With HSE06, we obtain for a neutral missing scandium atom (site 3 of 3) in scandium gallium nitride Sc₅GaN₆ (space group C2/m, #12) (supercell size: 36 atoms) a calculated maximum bandgap in the neighbourhood of the Fermi energy of 1.697 eV and a calculated energy of the lowest unoccupied state relative to the highest occupied state of 0.000 eV.
With TM, we obtain for tellurium-site sulfur (site 1 of 3) in a sheet of WMoSeTe₃ (substitution level 1/18) (remark: doubtful) an electron affinity (EA) of 3.92 eV.
Calculations on Cd substituting for B in CaB2N4H16 (space group C2/m) (1 in 6) with BEEF-vdW yield a calculated maximum bandgap in the neighbourhood of the Fermi energy of 2.711 eV and a calculated energy of the lowest unoccupied state relative to the highest occupied state of 1.271 eV.
Calculations on platinum-site germanium in L12 TiPt₃ (substitution level 1/24) with HSE03 yield an electronic density of states near the Fermi level (within about 0.4 eV) of 0.669 states/eV per atom.
With r2SCAN+D3(BJ), we obtain for selenium-site phosphorus (next to 1 Ga and 2 In) in In₃GaSe₂S₂ (space group Cm, #8) (substitution level 1/6) a unit-cell parameter a of 11.56 Å, a unit-cell edge length b of 3.933 Å, a lattice parameter c of 8.624 Å, an average distance from the dopant site to its 3 nearest neighbors of 2.523 Å and a change in cell volume per atom of -6.677 %.
Calculations on a neutral Na-on-In antisite (site 1 of 2) in NaIn2BiI6 (space group R3) (30-atom cell, from the pure elements) with r2SCAN+rVV10 (remark: doubtful: it includes the strain energy of another functional's geometry) yield an E_f of -1.81 eV.
Calculations on the (0 0 1) face of erbium silver telluride ErAgTe₂ (space group P-42₁m, #113) (d_slab = 9.4 Å) with HSE06 yield a highest spin moment of any atom of 2.966 Bohr magnetons.
With HLE17, we obtain for the calcium vanadium oxide Ca₂VO₃ (space group C2/m, #12) a highest spin moment of any atom of 2.700 Bohr magnetons.
With r2SCAN, we obtain for Ga substituting for Zn in CaCu2Zn2 (space group I4/mmm) (1 in 10) a substitutional energy of -0.40 eV.
With HSE06, we obtain for In₃Bi₃Se₃S₅ (space group P1, #1) (remark: doubtful: it includes the strain energy of another functional's geometry) a ΔE_f of -0.39 eV atom⁻¹.
With r2SCAN, we obtain for beta-NaFeO2-type zinc germanium nitride an average volume per atom of 11.4 Å^3/atom. Experiment gives it a volume of 11.40 Å³/atom (diffraction).
Calculations on Be₂Nd₂SiO₇ (space group P-42₁m, #113) with PBEsol+U+SOC yield a highest spin moment of any atom of 2.792 Bohr magnetons and a largest orbital moment magnitude on any atom of 2.002 Bohr magnetons.
With HSE06, we obtain for cadmium metavanadate (space group Amm2, #38) a calculated band gap of 3.41 eV.
Calculations on neutral hydrogen at an interstitial site in filled beta-Mn-type Mo₃Ni₂N (pure-element reservoirs, 24-atom supercell) with PBEsol yield an E_f of 0.04 eV.
With WC, we obtain for Cu substituting for Au in Ba2AuS3 (space group C2/m) (1 in 5) an electronic density of states near the Fermi level (within about 0.4 eV) of 0.099 states/eV per atom.
Calculations on the (1 1 0) face of iron aluminum silicide Fe₅AlSi₄ (space group P4/mmm, #123) (d_slab = 7.8 Å) with MACE-MPA-0 (machine-learned potential) yield a surface energy γ of 1.77 J/m2.
With r2SCAN, we obtain for the (100) surface of CaCuBi (space group P4/nmm) (11.3 Å film) an electron work function of 3.17 eV.
With mBEEF, we obtain for arsenic-site germanium in HfTiAsP (space group P-3m1, #164) (substitution level 1/8) an electronic density of states near the Fermi level (within about 0.4 eV) of 0.357 states/eV per atom.
Calculations on Pb₄CdTe₂Se₃ (space group Cm, #8) with HSE06 yield a calculated band gap of 0.97 eV.
Calculations on the (1 0 0) face of Ti₂Pt₂Pd intermetallic (space group P4/mbm, #127) (d_slab = 7.3 Å) with HISS+SOC yield a calculated band gap of 0.00 eV.
Calculations on zinc telluride (space group R-3m, #166) with HISS yield a calculated band gap of 1.91 eV. As measured, ZnTe (F-43m) has a band gap of 2.26 eV (298 K).
With OFR2, we obtain for FeCo₄Al₅ intermetallic (space group P4/mmm, #123) an electronic density of states near the Fermi level (within about 0.2 eV) of 0.422 states/eV per atom, a spin polarisation near the Fermi level of -30.54 % and a highest spin moment of any atom of 0.340 Bohr magnetons.
With PBEsol, we obtain for half-Heusler MnRhSb a net spin moment of 1.08 μB per atom. Measurements on it find a saturation moment per atom of 1.21 μB (C1_b half-Heusler).
With PBEsol+DMFT, we obtain for VW₂GeSi₅ (space group Fmm2, #42) a largest lasting magnetic moment of any d shell in the paramagnetic regime of 0.244 Bohr magnetons, a maximum equal-time d-shell moment of 1.813 Bohr magnetons and a QP mass enhancement of 1.139.